First-principles data

Task: estimate the HSE06@PBE result for ordered Ge0.5Si2.5N4 (Pm) (-2.25% biaxial strain in the (100) plane, other dimensions held).
Answer: computed band gap 5.99 eV

Task: estimate the r2SCAN meta-GGA result for TaRuIrCo (Pmmm) (at 7.5 GPa).
Answer: computed band gap 0.00 eV

Task: estimate the DFT-LDA result for silver(I) orthoborate (R32).
Answer: computed band gap 0.00 eV

Task: estimate the HSEsol result for Ba2SbTaO6 (Fm-3m) (at 5 GPa).
Answer: computed band gap 2.37 eV

Q: What does HSE06@PBE give for In2AlP2As (P3m1)?
A: The computed band gap is 1.51 eV.

Q: What does HSE06 hybrid DFT give for cubic CsPbBr3 (Pm-3m) (at 0.5 GPa)?
A: The computed band gap is 2.24 eV.

Task: estimate the GGA-PBEsol result for InAlO3 (Cm) (on the lattice of GaAlO3).
Answer: computed band gap 1.93 eV

Q: What does GW (G₀W₀@PBE) give for ordered Ge0.5Si0.5S2 (I-4) (+1.5% uniaxial strain along [001])?
A: The computed band gap is 3.79 eV.

Task: estimate the HSE06 hybrid DFT result for zirconium trisulphide (P2_1/m) (on the lattice of ZrSe3).
Answer: computed band gap 2.16 eV
As measured, unstrained ZrS3 (P21/m) has a band gap of 2.0 eV (roughly, at an unstated temperature).

Task: estimate the PBE0@PBE result for ordered In1.5Al0.5O3 (R3) (+3.6% shear strain between [1-100] and [0001]).
Answer: computed band gap 3.75 eV

Task: estimate the GGA-PBE result for K2NaNb3O9 (P3m1).
Answer: computed band gap 2.44 eV

Task: estimate the RPBE result for Sc4YInN6 (Pm).
Answer: computed band gap 0.56 eV

Task: estimate the MS2 result for LaYAl2O6 (R32).
Answer: computed band gap 4.95 eV

Task: estimate the optB88-vdW result for SnPtS4 (P2/m) (at 1 GPa).
Answer: computed band gap 0.53 eV

Task: estimate the GGA-PBEsol result for Co4NiSi10 (Immm) (at 4 GPa).
Answer: computed band gap 0.00 eV

Task: estimate the HSE06@PBE result for ordered Sn0.5Si0.5O2 (C2) (+2% uniaxial strain along [100], other dimensions held).
Answer: computed band gap 4.65 eV

Q: What does HSE06 hybrid DFT give for manganese thiophosphate (C2/m) (+1.6% biaxial strain in the (001) plane)?
A: The computed band gap is 2.80 eV.
Experiment gives unstrained MnPS3 (monoclinic, C2/m) a band gap of 3.0 eV.

Task: estimate the HSE06 hybrid DFT result for ordered Ba0.5Ca0.5TiO3 (P4/mmm).
Answer: computed band gap 3.24 eV

Q: What does r2SCAN meta-GGA give for Co2NiCu (R3m) (+2.4% biaxial strain in the (10-10) plane)?
A: The computed band gap is 0.00 eV.

Task: estimate the GGA-PBE result for CsH2PO4 (P21).
Answer: computed band gap 5.10 eV

Q: What does WC give for delafossite CuInO2 (R-3m)?
A: The computed band gap is 0.36 eV.

Task: estimate the GGA-PBE result for HfWN2 (P-6m2) (-2.4% biaxial strain in the (0001) plane).
Answer: computed band gap 0.00 eV

Task: estimate the revTPSS result for HfWV2Si4 (Pm).
Answer: computed band gap 0.00 eV

Task: estimate the DFT-LDA result for YNi2Si2 (I4/mmm) (+0.8% uniaxial strain along [100]).
Answer: computed band gap 0.00 eV

Q: What does GGA-PBEsol give for a sheet of Sb2SeTe2?
A: The computed band gap is 0.78 eV.

Q: What does HSEsol give for Na2TaSbO6 (Fm-3m) (at 12 GPa)?
A: The computed band gap is 5.47 eV.

Task: estimate the GGA-PBEsol result for ordered W0.5Mo0.5Si2 (C2/m) (-1% biaxial strain in the (001) plane).
Answer: computed band gap 0.00 eV

Task: estimate the HSE06 hybrid DFT result for ordered Sc0.25Ga0.25Al0.5N (Pm).
Answer: computed band gap 4.54 eV

Q: What does SCAN give for W2Mo (Fmmm) (-0.75% uniaxial strain along [010])?
A: The computed band gap is 0.00 eV.

Task: estimate the HSE06 hybrid DFT result for HfWV2O8 (Cmmm) (no spin).
Answer: computed band gap 0.00 eV

Task: estimate the PBE0 result for Ta2VNbO10 (Amm2) (at 20 GPa).
Answer: computed band gap 4.02 eV

Task: estimate the GGA-PBEsol result for KCu2VSe4 (Ama2) (-3% biaxial strain in the (100) plane, other dimensions held).
Answer: computed band gap 0.78 eV